First-principles data

| formula | space group | system | method | remark | result | measured |
|---|---|---|---|---|---|---|
| CuTlTe2 | I-42d | - | PET-OMAD-S (machine-learned potential) | - | energy of formation -0.07 eV per atom | CuTlTe2 (phase not stated): formation enthalpy -72.6 kJ/mol (298 K, EMF) |
| LaRh2Si2 | I4/mmm | - | r²SCAN | - | resistivity times mean free path, ρλ (along c) 11.00 10⁻¹⁶ Ω m² | - |
| VAlNAs | P3m1 | - | MACE-MPA-0 (machine-learned potential) | doubtful: it relaxed to a cell whose proportions differ from the given one's by over 8% | shear modulus (Hill average) 33.10 GPa; Young's modulus (Hill average) 89.81 GPa; elastic constant C11 139.6 GPa; elastic constant C12 99.87 GPa; elastic constant C13 67.45 GPa; elastic constant C33 191.6 GPa | - |
| Bi2O2Se | I4/mmm | +2.25% biaxial strain in the (001) plane, other dimensions held | PBE+D4 | - | energy relative to the unstrained cell 13.07 meV/atom; mean in-plane stress, positive in tension 4.716 GPa | - |
| CuBr | P6_3mc | - | GFN1-xTB (tight binding) | - | hole mass (harmonic mean over directions) 2.302 m_e | CuBr (F-43m): hole mass 1.4 m_e |
| ZnHgS2 | P-4m2 | - | GGA-PBE | - | energy of mixing from ZnS and HgS in the F-43m structure 20.51 meV/atom | - |
| ScYGaN3 | P3m1 | - | GGA-PBE | - | hole mass (harmonic mean over directions) 0.630 m_e; shear modulus (Hill average) 88.24 GPa; Young's modulus (Hill average) 228.4 GPa; elastic constant C11 340.5 GPa; elastic constant C12 125.6 GPa | - |
| InB3N4 | P-43m | - | GGA-PBEsol | - | energy of formation -0.35 eV per atom | - |
| InAuPdSn | P3m1 | - | GGA-PBEsol | - | resistivity at 300 K 11.7 μΩ cm | - |
| TiWRuC | P-6m2 | - | r²SCAN | - | density 11.34 g/cm³; mean distance to the nearest neighbour 2.256 Å; lattice constant a 2.959 Å; lattice constant c 13.32 Å; mean distance from the Ti site to its 3 nearest neighbours 2.103 Å | - |
| SrCu2As2 | I4/mmm | - | r²SCAN | - | density of states within about 0.2 eV of the Fermi level 0.343 states/eV per atom | - |
| RuCu | P-6m2 | - | PBEsol+SOC | - | energy of formation 0.34 eV per atom | - |
| RuIrGeV | P4mm | - | MACE-MPA-0 (machine-learned potential) | without LO-TO splitting | top optical phonon 212 cm⁻¹ | - |
| zinc-blende GaSb | - | -2.4% biaxial strain in the (001) plane | GGA-PBEsol | - | volume 27.7 Å³ per atom | - |
| NbMo3 | P4/mmm | - | r²SCAN | - | volume 16.1 Å³ per atom | - |
| white tin (Sn) | - | +1.5% biaxial strain in the (001) plane | GGA-PBEsol | - | lattice constant a 5.912 Å; lattice constant c 3.135 Å; density 7.195 g/cm³; mean distance to the nearest neighbour 3.058 Å; shortest distance from Sn to its first shell of neighbours 3.058 Å; longest distance from Sn to its first shell of neighbours 3.135 Å | unstrained Sn (beta-Sn, tetragonal, I41/amd): a = 5.83, c = 3.182 Å (powder, XRD); unstrained Sn (white (β), I41/amd): density 7.28 g/cm³ (298 K) |